Computed values

Ca2CdIn (space group P4/mmm) | PBEsol | ΔH_f: -0.44 eV atom⁻¹
La2W4PbSiGe2C2 (space group I4mm) | MACE-MPA-0 (machine-learned potential) | ΔH_f: -0.25 eV atom⁻¹
Bi2Se2Te (space group Immm) | OFR2 (remark: doubtful: it includes the strain energy of another functional's geometry) | ΔH_f: -0.27 eV atom⁻¹; vs expt.: Bi2Se2Te (R-3m): formation enthalpy -128 kJ/mol
MoNiGe (space group Pnma) | MS-B86bl (remark: doubtful: it includes the strain energy of another functional's geometry) | ΔH_f: -0.25 eV atom⁻¹
Fr2Tl3InCl6 (space group Amm2) | PET-MAD-S 1.6 (machine-learned potential) | ΔH_f: -1.46 eV atom⁻¹
TiPt2 (space group Cmcm) | AM05 (remark: doubtful: it includes the strain energy of another functional's geometry) | ΔH_f: -0.87 eV atom⁻¹
Pb2Hg2ZnS5 (space group I-4m2) | WC | ΔH_f: -0.34 eV atom⁻¹
BaSrPtZn (space group R3m) | SevenNet-l3i5 (machine-learned potential) | ΔH_f: -0.67 eV atom⁻¹
VIr7 (space group Fm-3m) | LDA | ΔH_f: -0.23 eV atom⁻¹
PbGe4C (space group P3m1) | SCAN | ΔH_f: 0.52 eV atom⁻¹
ZrRhPdAu (space group Pmmm) | LDA (remark: doubtful: it includes the strain energy of another functional's geometry) | ΔH_f: -0.76 eV atom⁻¹
Zr2TiZn (space group P4/mmm) | PBEsol | ΔH_f: -0.12 eV atom⁻¹
Ba3GeS3O2 (space group Cmm2) | PBEsol | ΔH_f: -1.95 eV atom⁻¹
VCo3Zn2 (space group P4/mmm) | MS2 (remark: doubtful: it includes the strain energy of another functional's geometry) | ΔH_f: -0.11 eV atom⁻¹
HgB2Si8N8 (space group P-3m1) | rVV10 | ΔH_f: 1.09 eV atom⁻¹
ScTiCuGa (space group P4mm) | OFR2 | ΔH_f: -0.34 eV atom⁻¹
Ta2VCN2 (space group Ama2) | SevenNet-l3i5 (machine-learned potential) | ΔH_f: -0.72 eV atom⁻¹
Ba3CaAu (space group Pm-3m) | r2SCAN | ΔH_f: -0.30 eV atom⁻¹
Be2ZnSSe2 (space group Cmc21) | PBEsol | ΔH_f: -0.83 eV atom⁻¹
Cs3H2F (space group Immm) | PET-MAD-S 1.6 (machine-learned potential) | ΔH_f: -1.11 eV atom⁻¹
Rb2LiTcO4 (space group I-4) | PBEsol | ΔH_f: -1.63 eV atom⁻¹
K2PtH4 (space group I4/mmm) | PBEsol | ΔH_f: -0.43 eV atom⁻¹
Cd2ZnSe3 (space group Cc) | vdW-DF2 | ΔH_f: -0.66 eV atom⁻¹
ScNbP2 (space group R-3m) | r2SCAN+SOC | ΔH_f: -1.25 eV atom⁻¹
LiYSe2 (space group I41/amd) | MACE-MPA-0+D3(BJ) (machine-learned potential) | ΔH_f: -1.76 eV atom⁻¹
ordered WSi0.5Ge1.5 (space group C2) | r2SCAN | ΔH_f: 0.19 eV atom⁻¹
Zr3ScFe2Pd2 (space group I4mm) | vdW-DF-cx (remark: doubtful: it includes the strain energy of another functional's geometry) | ΔH_f: -0.47 eV atom⁻¹
Ag3AuSe2 (space group R-3m) | r2SCAN | ΔH_f: -0.02 eV atom⁻¹; vs expt.: Ag3AuSe2 (I4132): formation enthalpy -77.17 kJ/mol, or -0.1333 eV/atom (powder, 298.15 K, EMF of solid-state galvanic cells)
SrLa2Te2F4 (space group I4/mmm) | BLYP | ΔH_f: -3.22 eV atom⁻¹
RbAuF6 (space group R-3m) | HSE06 | ΔH_f: -1.53 eV atom⁻¹
MgTiZnGa (space group Pmmm) | PBEsol | ΔH_f: -0.28 eV atom⁻¹
Ca2AuSb (space group Fm-3m) | PET-OMat-S (machine-learned potential) | ΔH_f: -0.92 eV atom⁻¹